Calculated properties

crystal	symmetry	system	method	remark	result	experimental value
YAlO3	Imma	-0.75% uniaxial strain along [100]	DFT-PBEsol	-	directional harmonic mean hole mass ⟨1/m_h*⟩⁻¹ 0.963 m0; energy difference ΔE with respect to the unstrained lattice 0.669 meV atom⁻¹; applied uniaxial stress (σ > 0 for tension) -2.600 GPa	-
As2PV2	#12	-	DFT-PBE	-	volume per atom 16 Å^3/atom	-
InGaAlN3	P3m1	+0.75% biaxial strain in the (0001) plane	DFT-PBEsol	-	energy difference ΔE with respect to the unstrained lattice 1.387 meV atom⁻¹; average in-plane stress (tensile positive) 2.501 GPa	-
CoNbP	#62	-	DFT-PBE	-	maximum site-projected spin moment 0.000 μB	-
AlBr2N2Nb	#6	+1% biaxial strain in the (100) plane, other dimensions held	PBE+D3(BJ)	-	calculated smallest direct gap 1.945 eV	-
TeMo3O12	Pm	-	DFT (LDA)	doubtful	density of states within about 0.4 eV of the Fermi energy 0.095 states/eV per atom	-
Li4NbO6Y	#5	-	DFT-PBEsol	-	density ρ 4.194 g/cm^3; mean nearest-neighbour (NN) spacing 2.041 Å; unit cell dimension a 5.267 Å; lattice constant b 9.159 Å; c lattice constant 5.357 Å; lattice parameter β (conventional cell) 110.5 deg	-
MgO4PtTi	#74	-2% uniaxial strain along [001]	MACE-MPA-0 (machine-learned potential)	-	volume per atom 12 Å^3/atom	-
BiSb3SeTe5	#160	-	DFT (LDA)	doubtful: the gap is so narrow that the bands may be crossed or inverted	calculated band gap 0.1 eV	-
sodium aluminum molybdate	#3	-	DFT-PBE	doubtful	directional harmonic mean hole mass ⟨1/m_h*⟩⁻¹ 2.765 m0	-
L10 FeNi	#123	-	WC	-	density of states within about 0.2 eV of the Fermi energy 0.635 states/eV per atom; Fermi velocity averaged over the Fermi surface 4.575 10⁵ m/s; spin polarization near the Fermi level -26.77 %; maximum site-projected spin moment 2.549 μB	FeNi (alloy, Fm-3m): ordered moment 2.6 μB (for Fe, neutron diffuse scattering)
chalcopyrite silver aluminium selenide	-	-	DFT-PBE	-	G_Hill 14.52 GPa; Young's modulus (Voigt–Reuss–Hill average) 40.05 GPa; stiffness matrix element C11 73.21 GPa; stiffness matrix element C12 51.31 GPa; stiffness matrix element C13 48.66 GPa	-